Simulation summary

## MgMnSe2 (space group P-4m2, #115), at 1.5 GPa
r²SCAN results
magnetization M: 1.25 μB per atom

## C6H8S4 (space group P1, #1), at 4 GPa
r2SCAN+D3(BJ) results
D_calc: 1.810 g cm⁻³
mean nearest-neighbor separation: 1.233 Å
avg. 1NN shell distance (S site): 1.578 Å

## θ-tantalum mononitride (space group P-6m2, #187)
optB88-vdW results
mean density of states in a window of roughly ±0.2 eV centred on E_F: 0.033 states/eV per atom

## Cd4Pd2GaAl (space group P-6m2, #187), +2.4% biaxial strain in the (0001) plane
r2SCAN-L results
mean density of states in a window of roughly ±0.2 eV centred on E_F: 0.261 states/eV per atom
average in-plane normal stress (+ tensile, − compressive): 4.264 GPa

## Sn2HfSiO6 (space group R3)
TM results
remark: doubtful: it includes the strain energy of another functional's geometry
ΔH_f: -2.39 eV/atom

## Cr3Si (space group Fm-3m)
LDA results
magnetization M: 0.17 μB per atom

## MoRh6Ga (space group P4/mmm), +2.4% uniaxial strain along [100]
SevenNet-0 (machine-learned potential) results
volume: 14.6 Å3/atom

## MoRh3Co2 (space group P-6m2)
LDA results
remark: doubtful: it includes the strain energy of another functional's geometry
ΔH_f: 0.04 eV/atom

## BaLa5Te8 (space group I-4)
PBEsol results
mean density of states in a window of roughly ±0.4 eV centred on E_F: 0.646 states/eV per atom
Voigt–Reuss–Hill shear modulus: 29.24 GPa
isotropic Young's modulus in the Voigt–Reuss–Hill (VRH) scheme: 74.26 GPa
second-order elastic constant C11: 101.7 GPa
second-order elastic constant C12: 30.28 GPa
second-order elastic constant C13: 28.17 GPa

## ordered Sr0.75Ca0.25Se (space group Pm-3m, #221), +2.25% shear strain between [110] and [001]
PBEsol results
lowest zone-centre optic mode frequency (negative when imaginary): 64.60 1/cm
ε_∞ (isotropic average): 5.531
direction-averaged n(0): 2.352

## L21 TiCu2Al, -1.2% biaxial strain in the (111) plane
r²SCAN results
volume: 13.2 Å3/atom
expt.: unstrained TiCu2Al (Fm-3m): volume 13.66 Å³/atom (diffraction)

## K2MnSe2 (space group Ibam, #72)
r2SCANh results
remark: not the ground state
calculated E_gap: 2.63 eV

## NbPd2 (space group Immm, #71)
r²SCAN results
maximum distance from Nb to its first-shell neighbors: 2.832 Å

## V2Cu3Ni3 (space group Pmmm, #47)
PET-OMat-S (machine-learned potential) results
ΔH_f: 0.08 eV/atom

## Si2C3 (space group Imm2, #44), at 2 GPa
r2SCAN+rVV10 results
unit-cell edge length a: 2.726 Å
lattice constant b: 2.731 Å
unit-cell parameter c: 27.21 Å
D_calc: 3.023 g cm⁻³
mean nearest-neighbor separation: 1.776 Å
shortest C nearest-neighbour distance: 1.605 Å

## Mo4Ru3Co (space group I4/mmm)
PBEsol results
mean density of states in a window of roughly ±0.2 eV centred on E_F: 1.015 states/eV per atom

## BaAu2 (space group P6/mmm, #191), on the lattice of BaGe2
SOGGA11 results
remark: doubtful
avg. Fermi velocity v_F: 5.128 10⁵ m/s

## LiCd2GaSe4 (space group I-4)
LDA results
electron effective mass: 0.13 m_e

## K2PdHg2Cl8 (space group C2/m, #12), -1.5% biaxial strain in the (100) plane
r²SCAN results
volume: 26.3 Å3/atom

## Mg4RhPd2Ag (space group R-3m, #166), -1.5% biaxial strain in the (11-20) plane
r²SCAN results
unit-cell parameter c: 21.62 Å
D_calc: 6.922 g cm⁻³
mean nearest-neighbor separation: 2.652 Å
shortest Ag nearest-neighbour distance: 2.736 Å
maximum distance from Ag to its first-shell neighbors: 3.149 Å
ε_⊥ (normal to the (11-20) plane): 1.273 %

## ThFe2Si2 (space group I4/mmm, #139), -3.6% uniaxial strain along [100], other dimensions held
PBEsol results
remark: without LO-TO splitting
ω_max(Γ): 453 1/cm

## wolframite-type gallium orthoniobate
B3LYP results
calculated direct band gap: 5.078 eV

## Zr2RuGe2 (space group P4/mbm, #127), -1% uniaxial strain along [110]
HSE06 results
mean density of states in a window of roughly ±0.2 eV centred on E_F: 0.230 states/eV per atom
strain energy: 1.593 meV atom⁻¹
uniaxial stress (+ tensile, − compressive): -2.937 GPa

## SiH8 (space group I-4m2), at 2 GPa
HSE06+D3 results
calculated E_gap: 8.09 eV

## MgHf3N4 (space group I4/mmm)
PBEsol results
volume: 11.1 Å3/atom

## SrZrF6 (space group Fm-3m)
PBEsol results
ΔH_f: -3.86 eV/atom

## Ni2AuZn (space group P4/mmm), at 2.5 GPa
LDA results
magnetization M: 0.09 μB per atom

## MnAgCu2 (space group R-3m, #166), at 15 GPa
OFR2 results
mean density of states in a window of roughly ±0.4 eV centred on E_F: 0.379 states/eV per atom
maximum spin magnetic moment on a single atom: 3.742 μ_B

## Lu2SSe2 (space group Immm)
AM05 results
calculated E_gap: 0.81 eV

## AgAu2InBi2 (space group P-4m2, #115)
SevenNet-0 (machine-learned potential) results
ΔH_f: -0.07 eV/atom

## Co3NiCu2 (space group P4mm, #99), +0.5% biaxial strain in the (001) plane
PBEsol+DMFT results
largest long-lived d-shell local moment in the paramagnetic state: 1.076 μ_B
max. instantaneous d moment: 1.660 μ_B
mass enhancement factor: 2.482

## AgCo3Al4 (space group P4/mmm, #123)
PET-OMat-S (machine-learned potential) results
bulk elastic modulus: 138 GPa